| crystal | space group | case | method | remark | result | measured |
|---|---|---|---|---|---|---|
| TiSnSe4 | C2/m | +2.4% biaxial strain in the (100) plane | rVV10 | - | longest Sn bond length in the first coordination shell 2.856 Å; strain perpendicular to the (100) plane -2.951 % | - |
| cubic SrCaAuSb | F$\bar{4}$3m, #216 | [100] axis strained uniaxially by -0.75% | PBEsol | - | calculated bandgap 0.35 eV | - |
| ScSnO2 | C2/m | - | PBEsol | - | density of electronic states g(E) within roughly 0.4 eV on either side of the Fermi level 0.118 states/eV per atom | - |
| PdCo3Si4 | R3 | - | r2SCAN | without LO-TO splitting | highest phonon wavenumber at q = 0 (without LO–TO splitting) 413 cm⁻¹ | - |
| HfZr2PbO8 | I-42m | at 2.5 GPa | LDA | - | calculated lowest direct bandgap 2.235 eV | - |
| orthorhombic Ta$_{5}$Mo | Cmmm, #65 | - | BEEF-vdW | - | density of electronic states g(E) within roughly 0.2 eV on either side of the Fermi level 1.159 states/eV per atom | - |
| hexagonal LiSrP | P6$_{3}$/mmc, #194 | - | N12-SX | - | calculated bandgap 2.00 eV | - |
| Ca2PtAuP2 | P-6m2 | - | HISS+SOC | - | frequency of the lowest Γ-point optical mode (negative values denote imaginary frequencies) 56.00 cm⁻¹ | - |
| TaRhSn | F-43m | +3% biaxial strain in the (001) plane | r2SCAN | - | cell volume per atom 20.1 Å^3/atom | - |
| Ti$_{2}$CdC MAX phase | - | - | r2SCAN | - | a 3.087 Å; cell length c 14.46 Å; ρ 6.128 g/cm3; mean nearest-neighbor separation 2.347 Å | a = 3.1, c = 14.41 Å (MAX phase) |
| tetragonal Nb$_{2}$Cu | P4/nmm, #129 | - | HSE06 | - | density of electronic states g(E) within roughly 0.4 eV on either side of the Fermi level 0.565 states/eV per atom | - |
| monoclinic Au$_{2}$ZnSiS$_{2}$Te$_{2}$ | C2, #5 | - | HSE06 | - | calculated bandgap 1.80 eV | - |
| trigonal LaHfNbO$_{6}$ | P$\bar{3}$1c, #163 | - | r2SCAN | - | cell volume per atom 14.3 Å^3/atom | - |
| α-SnSe | Pnma, #62 | shear strain of +2.25% between the [010] and [100] directions | rVV10 | without LO-TO splitting | highest phonon wavenumber at q = 0 (without LO–TO splitting) 173 cm⁻¹ | - |
| tetragonal KInS$_{2}$ | I$\bar{4}$m2, #119 | - | PET-OMAD-S (machine-learned potential) | - | isotropic shear modulus μ (Hill approximation) 14.95 GPa; modulus of elasticity (Hill average) 38.91 GPa; C$_{11}$ 80.58 GPa; C$_{12}$ 5.41 GPa; C$_{13}$ 16.28 GPa; C$_{33}$ 57.59 GPa | - |
| cubic MgTiIrZn | F$\bar{4}$3m, #216 | - | r2SCAN | - | frequency of the lowest Γ-point optical mode (negative values denote imaginary frequencies) 111.6 cm⁻¹; λ$_{ep}$ 0.521; electron mean free path at 300 K 3.084 nm | - |
| monoclinic Hf$_{2}$TiTe$_{6}$ | C2/m, #12 | - | r2SCAN+rVV10 | without LO-TO splitting | highest phonon wavenumber at q = 0 (without LO–TO splitting) 237 cm⁻¹ | - |
| rhombohedral ZrRh$_{3}$ | R$\bar{3}$m, #166 | - | LDA | - | density of electronic states g(E) within roughly 0.4 eV on either side of the Fermi level 0.935 states/eV per atom | - |
| trigonal Cs$_{2}$ZrF$_{6}$ | P$\bar{3}$m1, #164 | - | r2SCAN | - | ρ 4.452 g/cm3; mean nearest-neighbor separation 2.259 Å; a 6.397 Å; cell length c 4.958 Å; average of the 6 shortest interatomic distances from the Zr site 2.022 Å | a = 6.41, c = 5.01 Å (diffraction) |
| monoclinic Hf$_{5}$ZrGa$_{3}$N$_{3}$ | Cm, #8 | - | HSE06 | - | ΔH$_{f}$ -1.16 eV atom⁻¹ | - |
| YCrF6 | R-3 | -1.5% biaxial strain in the (0001) plane | HSE06 | - | cell volume per atom 16.5 Å^3/atom | - |
| tetragonal Nb$_{2}$Pd | I4/mcm, #140 | - | LDA (VWN) | - | density of electronic states g(E) within roughly 0.2 eV on either side of the Fermi level 1.138 states/eV per atom | - |
| trigonal Nb$_{3}$Sn$_{2}$S$_{5}$Se$_{5}$ | P3m1, #156 | - | LDA | - | density of electronic states g(E) within roughly 0.4 eV on either side of the Fermi level 0.410 states/eV per atom | - |
| orthorhombic CaNiIn$_{2}$ | Cmcm, #63 | - | HSE03 | - | calculated bandgap 0.00 eV | - |